Computed values

GGA-PBEsol gives RuPt2Ni in P4/mmm, No. 123 (ε_[110] = -2.4%, uniaxial) (remark: without LO-TO splitting) a highest Γ-point phonon frequency of 228 cm⁻¹.
GGA-PBE predicts that MgPb in P4/mmm, No. 123 (+1.2% isotropic strain within the (001) plane) (remark: doubtful) has a total energy per atom referenced to zero strain of 1.963 meV atom⁻¹.
PBE+U gives Ca2GdIn2P4 in Pnnm, No. 58 a formation enthalpy of -0.81 eV atom⁻¹.
MACE-MPA-0+D3(BJ) (machine-learned potential) gives LaGaB2O6 in R3, No. 146 (remark: without LO-TO splitting) a highest Γ-point phonon frequency of 1225 cm⁻¹.
GGA-PBE gives Co in Fm-3m a density of 8.958 g/cm3, a mean nearest-neighbour distance of 2.491 angstrom, a lattice parameter a of 3.522 angstrom and an average distance from the Co site to its 12 nearest neighbors of 2.491 angstrom. Experiment gives it a density of 8.8 g/cm³ (fcc, 298 K) and a = 3.537 Å.
GGA-PBEsol gives PbY2Ta2O9 in I4/mmm, No. 139 (at p = 4 GPa) an electron effective mass of 0.43 m_e.
AM05 predicts that 3C-Ag has an electronic density of states near the Fermi level (within about 0.2 eV) of 0.263 states/eV per atom, a mean Fermi velocity ⟨vF⟩ of 14.19 10⁵ m/s, an arithmetic mean of the Voigt and Reuss shear moduli of 35.10 GPa, a Young's modulus (Voigt–Reuss–Hill average) of 95.54 GPa, an elastic constant C11 of 139.0 GPa and an elastic constant C12 of 102.1 GPa. In experiments on it, the shear modulus is 28 GPa (approximate), the Young's modulus is 83 GPa (bulk reference value), the C11 is 122 GPa (fcc) and the C12 is 91.5 GPa (single crystal, 293 K, ultrasonic).
PET-OMat-S (machine-learned potential) gives Fe2PtCo in I4/mmm, No. 139 an arithmetic mean of the Voigt and Reuss shear moduli of 126.8 GPa, a Young's modulus (Voigt–Reuss–Hill average) of 296.9 GPa, an elastic constant C11 of 231.2 GPa, an elastic constant C12 of 113.0 GPa, an elastic constant C13 of 107.5 GPa and an elastic constant C33 of 234.8 GPa.